Simulation summary

LiSr(CO3)F in P-6 was studied in r2SCAN+rVV10, where its volume equals 11.6 Å³/atom.

Within DFT (r2SCAN), Sr3Si2N2 in P21/m is found to have a volume of 21.8 Å³/atom.

Within DFT (PBE), Al3ZnKGe in Cmcm is found to have a volume of 23.8 Å³/atom.

TaLiS3 in C2/m was studied in DFT (r2SCAN), where its volume equals 20.5 Å³/atom.

Within DFT (r2SCAN), Tc2BH in R-3m is found to have a volume of 9.1 Å³/atom.

Within r2SCAN+rVV10, CdIBr in Pmmn is found to have a volume of 33.8 Å³/atom.

Sr2ZrTeO6 in R-3 was studied in DFT (r2SCAN), where its volume equals 14.5 Å³/atom.

Within r2SCAN+rVV10, BeF2 (beryllium difluoride) in P1 is found to have a volume of 15.3 Å³/atom. As measured, BeF2 (P6222) has a volume of 12.43 Å³/atom (diffraction).

Within r2SCAN+rVV10, Be2NaCsCl6 in C2/c is found to have a volume of 24.6 Å³/atom.

magnesium scandium selenide spinel was studied in hybrid DFT (HSE06), where its volume equals 24.9 Å³/atom.

Ga2ICl7 in C2 was studied in r2SCAN+rVV10, where its volume equals 29.6 Å³/atom.

KCO3 (potassium peroxodicarbonate) in P21/c was studied in DFT (r2SCAN), where its volume equals 15.8 Å³/atom. In experiments on it, the volume is 15.33 Å³/atom (diffraction).

Th2CN4 in P63/mmc was studied in DFT (r2SCAN), where its volume equals 16.4 Å³/atom.

CdBa4Ge6 in P-6m2 was studied in DFT (PBE), where its volume equals 30.9 Å³/atom.

Within DFT (r2SCAN), ThCu2Ba2S5 in C2/m is found to have a volume of 24.0 Å³/atom. In experiments on it, the volume is 23.49 Å³/atom (100 K, diffraction).

InZn2AgS4 in I-42m was studied in DFT (r2SCAN), where its volume equals 21.9 Å³/atom.

Within r2SCAN+rVV10, Zn3AsCl3 in P-3m1 is found to have a volume of 21.6 Å³/atom.

In3Zr in I4/mmm was studied in DFT (r2SCAN), where its volume equals 22.4 Å³/atom.

Within r2SCAN+rVV10, CdLi2GeTe4 in I-42m is found to have a volume of 30.5 Å³/atom.

TaLi2SbO6 in P-1 was studied in DFT (r2SCAN), where its volume equals 11.6 Å³/atom.

Within hybrid DFT (HSE06), Ba2InTaO6 (barium indium tantalate) in Fm-3m is found to have a volume of 14.2 Å³/atom.

Within DFT (r2SCAN), Cd2CuMg3Sr3 in P-62m is found to have a volume of 29.1 Å³/atom.

Within r2SCAN+rVV10, MgCaTe2 in R-3m is found to have a volume of 28.9 Å³/atom.

Within hybrid DFT (HSE06), LiNbO3-type zinc tin trioxide is found to have a volume of 11.2 Å³/atom.